Computed values

Mo₂O₆TiV (space group R3)
functional: SOGGA
theoretical VBM–CBM gap: 0.00 eV

AgO₄PbSc (space group I4̄)
functional: r2SCAN
E_form: -1.52 eV/atom

BaO₆S₂ (space group R3)
functional: SevenNet-0+D3(BJ) (machine-learned potential)
volume: 19.0 Å^3/atom

FeHfInIr (space group F4̄3m), +2.4% biaxial strain in the (110) plane
functional: r2SCAN+rVV10
DOS within ~0.2 eV of E_F: 0.207 states/eV per atom
avg. Fermi velocity v_F: 2.037 10⁵ m/s
strain energy: 21.00 meV atom⁻¹
half-trace of the in-plane stress tensor (compression negative): 8.412 GPa

Ruddlesden-Popper Ba₂O₄Zr (space group I4/mmm)
functional: PBEsol
static ε_r: 46.3

Al₂GaN₄Sc (space group Cmmm)
functional: WC
remark: doubtful: it includes the strain energy of another functional's geometry
E_form: -1.36 eV/atom

AcNaSe₄Sr₂ (space group P2/m)
functional: mBJ
theoretical VBM–CBM gap: 2.45 eV

L12-ordered Au₃Cu
functional: MACE-MPA-0 (machine-learned potential)
volume: 16.7 Å^3/atom
experiment: volume 17.07 Å³/atom (diffraction)

Br₂Fr (space group C2/m)
functional: r2SCAN
remark: without LO-TO splitting
highest-frequency Γ mode without LO–TO splitting: 215 1/cm

Ba₂O₆SrZn₃ (space group C2)
functional: r2SCAN
remark: doubtful: two programs disagree under PBEsol
avg. distance from Ba to its 4 NNs: 2.667 Å

BeSe₃TeZn₃ (space group R3m)
functional: HSE06
volume: 23.1 Å^3/atom

Cu₃Ge₂Sc₃Si (space group P6̄2m)
functional: PBEsol
remark: without LO-TO splitting
highest-frequency Γ mode without LO–TO splitting: 312 1/cm

CVZr₂ (space group P6̄m2), on the lattice of Zr2TiC
functional: BEEF-vdW
DOS within ~0.2 eV of E_F: 1.223 states/eV per atom

hcp elemental ruthenium (space group P6₃/mmc), +3% uniaxial strain along [0001]
functional: MACE-MPA-0 (machine-learned potential)
remark: without LO-TO splitting
highest-frequency Γ mode without LO–TO splitting: 165 1/cm

C₂Si₂V₃W (space group P3m1)
functional: r2SCAN
ρ_calc: 7.442 g cm⁻³
mean distance to the closest neighbouring atom: 2.173 Å
a-axis lattice constant: 3.010 Å
lattice parameter c: 11.86 Å
average of the 12 shortest interatomic distances from the Si site: 2.773 Å

BeGeK₂Te₄ (space group I4̄), +3% biaxial strain in the (001) plane, other dimensions held
functional: PET-OMat-S (machine-learned potential)
strain energy: 10.57 meV atom⁻¹
half-trace of the in-plane stress tensor (compression negative): 1.488 GPa